Simulation summary

Formula, Symmetry, System, Theory, Remark, Calculated VBM–CBM gap [eV], experiment
PdSe2O5, C2/c, -2% (010) biaxial strain, rev-vdW-DF2, -, 0.72, -
SrHfNi2Sb2, R3m, -, BLYP, -, 0.00, -
Nb2O5, P2/m, -, GW (G0W0@PBE), -, 2.73, "band gap = 3.1 eV (monoclinic, powder, diffuse reflectance spectroscopy)"
ferroelectric NaNO2, -, -, HSE06@PBE, -, 4.42, "optical gap = 3.14 eV (293.15 K, optical absorption edge)"
Ga2AlSb3, P3m1, +1% (10-10) biaxial strain, HSEsol, -, 0.81, -
HfTiNi2Sn2, Pmn21, +4.5% (100) biaxial strain, WC, doubtful: the gap is so narrow that the bands may be crossed or inverted, 0.07, -
TaSi4C5, Cm, -, PBEsol, -, 0.00, -
LiTaO3, R-3c, +1.5% biaxial strain in the (0001) plane, HSE06@PBE, -, 5.09, "unstrained LiTaO3 (R3c): band gap = 4.8 eV (powder, UV-vis diffuse reflectance)"
Cs2Sn2Cl3Br3, P-4m2, -, r²SCAN, -, 0.97, "CsSnCl1.5Br1.5 (alloy, Pm-3m): band gap = 2.26 eV (diffuse reflectance)"
Y2Sc2GaN5, Cm, -, revPBE, -, 0.71, -
YAl3N4, P3m1, -, GW (G0W0@PBEsol), -, 3.32, -
ordered Zr0.5Ti0.5O2, C2, -, HSE03, -, 4.91, "Zr0.5Ti0.5O2 (alloy, Pbcn): band gap = 3.65 eV (diffuse reflectance at room temperature)"
ordered W0.25Mo0.75Te2, Pmm2, +2% (010) biaxial strain, LDA, -, 0.60, -
AlH3, Pnnm, +2% uniaxial strain along [100], mBJ, -, 5.09, "unstrained AlH3 (R-3c): optical gap = 3.72 eV (powder, UV-vis diffuse reflectance absorption edge)"
ordered NbAs0.25P0.75, C2, under uniaxial strain of -2% in the [010] direction, PBE, -, 0.00, -
NaLiNb2O6, Cmmm, -, HSE06@PBE, -, 3.55, -
Mg5ZnS6, Cmmm, -, r²SCANh, -, 2.51, -
Al8AsPSb6, Amm2, "[001], [100] shear strain component = +5.4%", HSE06, -, 1.36, -
cubic perovskite YAlO3, -, 10 GPa, r²SCAN, -, 3.48, -
Zn5S3SeTe, Imm2, -, PBE, -, 0.95, -
monoclinic InSe, -, +0.75% (010) biaxial strain, HSE06@PBE, -, 1.01, unstrained InSe (hexagonal): band gap = 1.32 eV (30 K)
CdZnO2, P3m1, at 20 GPa, PBEsol, -, 0.00, -
MgHgH3F, Amm2, -, HSE06, -, 1.26, -
LaBiAl2O6, I-42m, -, HSE06@PBE, -, 3.91, -